FeMnNiPd (Pmmm) (-2% uniaxial strain along [010]) was studied in GGA-PBE, where its lattice constant a equals 3.670 angstrom, its lattice constant b equals 3.712 angstrom, its c lattice constant equals 3.837 angstrom, its calculated density equals 8.764 g/cm³, its average nearest-neighbor distance equals 2.610 angstrom and its minimum distance from Mn to its nearest neighbors equals 2.610 angstrom.

Within r²SCAN, LiNbO3-type manganese metatitanate (+3% biaxial strain in the (0001) plane) is found to have a lattice constant a of 5.330 angstrom, a c lattice constant of 13.45 angstrom, a calculated density of 4.540 g/cm³, an average nearest-neighbor distance of 1.936 angstrom, a minimum distance from Ti to its nearest neighbors of 1.883 angstrom and a maximum distance from Ti to its first-shell neighbors of 1.883 angstrom. Experiment gives unstrained MnTiO3 (LiNbO3 structure (MnTiO3-II), R3c) a density of 4.68 g/cm³. Experiment gives unstrained MnTiO3 (R3c) a = 5.205, c = 13.7 Å.

Within GGA-PBE, Pb<sub>3</sub>Se<sub>2</sub>Te (Immm) is found to have a lattice constant a of 4.465 angstrom, a lattice constant b of 6.347 angstrom, a c lattice constant of 13.41 angstrom, a calculated density of 7.925 g/cm³ and an average nearest-neighbor distance of 3.113 angstrom.

ordered Si<sub>2.5</sub>Ge<sub>0.5</sub>P<sub>4</sub> (Pm) (+3% biaxial strain in the (010) plane) was studied in GGA-PBE, where its lattice constant a equals 9.896 angstrom, its lattice constant b equals 3.574 angstrom, its c lattice constant equals 9.920 angstrom, its calculated density equals 2.512 g/cm³, its average nearest-neighbor distance equals 2.281 angstrom and its minimum distance from Ge to its nearest neighbors equals 2.354 angstrom.